Computed values

ordered Mg0.5Zn0.5O (Cm, No. 8), -1.6% biaxial strain in the (001) plane
functional: DFT (r2SCAN)
energy relative to the unstrained cell: 3.710 meV/atom
mean in-plane stress, positive in tension: -3.082 GPa

Co2GaGe (Fm-3m, No. 225)
functional: WC
volume: 11.8 Å³ per atom

Rb2MgF2I2 (I4/mmm, No. 139)
functional: SevenNet-0 (machine-learned potential)
bulk modulus: 13 GPa

Rb2Na2Pb4SbAs3 (Cm, No. 8), +2% biaxial strain in the (001) plane
functional: hybrid DFT (HSE06)
computed smallest direct gap: 0.891 eV
hole mass (harmonic mean over directions): 0.385 m_e
energy relative to the unstrained cell: 3.453 meV/atom
mean in-plane stress, positive in tension: 0.792 GPa

C4H9N7 (P2_1/m, No. 11), at 8 GPa
functional: r2SCAN+D3(BJ)
remark: doubtful
hole mass (harmonic mean over directions): 4.320 m_e

Ba2TcS4 (I4/mmm, No. 139)
functional: DFT (r2SCAN)
volume: 24.5 Å³ per atom

WNi7 (I4/mmm, No. 139)
functional: MACE-MPA-0 (machine-learned potential)
remark: without LO-TO splitting
highest zone-center phonon frequency: 246 cm⁻¹

Li2InBiCl6 (R-3, No. 148)
functional: hybrid DFT (HSE06)
formation energy: -1.35 eV per atom

Ti3Ni3PtSb4 (Cm)
functional: SevenNet-0 (machine-learned potential)
bulk modulus: 101 GPa

HfRh4In2Si (P4/mmm, No. 123)
functional: HSEsol+SOC
density of states within about 0.2 eV of the Fermi level: 0.358 states/eV per atom

Hg2Zn4SSe5 (Cm, No. 8)
functional: DFT (r2SCAN)
computed smallest direct gap: 0.805 eV

Rb2MnBr4 (Fmmm, No. 69)
functional: DFT (PBEsol)
net magnetic moment: 0.00 μB per atom

Y2PdCu3Ga4 (P-4m2, No. 115)
functional: PET-OMat-S (machine-learned potential)
remark: without LO-TO splitting
highest zone-center phonon frequency: 248 cm⁻¹

Ti6RuTeSe (P-62m)
functional: PET-OMat-S (machine-learned potential)
bulk modulus: 122 GPa

HfWSeTe3 (Pm, No. 6)
functional: rVV10
lowest optical phonon at the zone centre (negative if imaginary): 34.97 cm⁻¹

TaWV2C4 (C2/m, No. 12)
functional: DFT (PBEsol)
lowest optical phonon at the zone centre (negative if imaginary): -35.64 cm⁻¹

FeCo3Si2 (C2/m, No. 12), at 5 GPa
functional: DFT (r2SCAN)
net magnetic moment: 0.94 μB per atom

RbPbBi (P63mc), on the lattice of RbSnBi
functional: B3PW91
computed band gap: 0.68 eV

Al5C3N (P6_3mc, No. 186)
functional: DFT (PBEsol)
bulk modulus: 170 GPa

C16H16N2S4 (P-1, No. 2)
functional: DFT (r2SCAN)
remark: doubtful
mean electron effective mass: 3.91 electron masses

La3CuTiSe7 (P63)
functional: DFT (PBEsol)
volume: 24.8 Å³ per atom

V2MoO8 (C2/m), at 2 GPa
functional: DFT (r2SCAN)
remark: doubtful: the gap is so narrow that the bands may be crossed or inverted
computed smallest direct gap: 1.110 eV

ScPtCuAl (F-43m, No. 216)
functional: DFT (PBEsol)
lowest optical phonon at the zone centre (negative if imaginary): 87.62 cm⁻¹

C28H14Cl2N4 (P-1, No. 2)
functional: r2SCAN+D3(BJ)
formation energy: 0.02 eV per atom

TaNbO5 (Cm, No. 8), +4.5% shear strain between [001] and [010]
functional: hybrid DFT (HSE06)
computed band gap: 4.37 eV

Bi2O2Se (I4/mmm, No. 139), -2.4% uniaxial strain along [100], other dimensions held
functional: hybrid DFT (HSE06)
mean electron effective mass: 0.19 electron masses
measured: unstrained Bi2O2Se (tetragonal anti-ThCr2Si2 type, I4/mmm): electron mass = 0.17 m_e (single crystal, in the basal plane, Shubnikov-de Haas)

YIn3AlN5 (Imm2, No. 44), on the lattice of ScIn3AlN5
functional: DFT (r2SCAN)
transverse speed of sound in a polycrystal: 2.633 km/s
elastic Debye temperature: 365.8 K

Au2Mg (P6_3/mmc, No. 194)
functional: EAM (force field)
volume: 18.4 Å³ per atom

Ti4GaC3 (P6_3/mmc, No. 194)
functional: MS0
density of states within about 0.4 eV of the Fermi level: 0.238 states/eV per atom

ZrSnS2Se2 (Cm, No. 8), -3% biaxial strain in the (010) plane
functional: DFT (PBEsol)
computed band gap: 0.00 eV

Ge4Sb2S7 (R-3m, No. 166), -1% uniaxial strain along [1-100]
functional: r2SCAN+rVV10
remark: doubtful
hole mass (harmonic mean over directions): 0.223 m_e

MgRhNiIn (F-43m, No. 216)
functional: PET-OMat-S (machine-learned potential)
remark: without LO-TO splitting
highest zone-center phonon frequency: 273 cm⁻¹